TiAl2 (P2_1/m, no. 11) by HSE06 => volume 16.0 Å³ per atom; vs measured: TiAl2 (Cmmm): volume = 16.09 Å³/atom (diffraction)
methane (C2/c, no. 15) by r2SCAN+D3(BJ) => volume 8.8 Å³ per atom
Ga4NP2As (Pmm2, no. 25) by LDA => volume 17.8 Å³ per atom
Ag2CuSbTe4 (I-42m), +2% uniaxial strain along [100] by PET-OMAD-S (machine-learned potential) => volume 30.6 Å³ per atom
Rb2TlI3 (Immm, no. 71), (001) biaxial strain, ε = -0.75% by LDA => volume 42.2 Å³ per atom
Zn2Hg2SSeTe2 (Cmm2, no. 35) by Stillinger-Weber (force field) => volume 27.2 Å³ per atom
Mg2Ag2Ga2SeS5 (P1) by r2SCAN+D3(BJ) => volume 22.2 Å³ per atom
silicon (Ia-3, no. 206), (111) biaxial strain, ε = +1% by HSE06 => volume 18.4 Å³ per atom; vs measured: unstrained Si (Ia-3): volume = 18.26 Å³/atom (diffraction)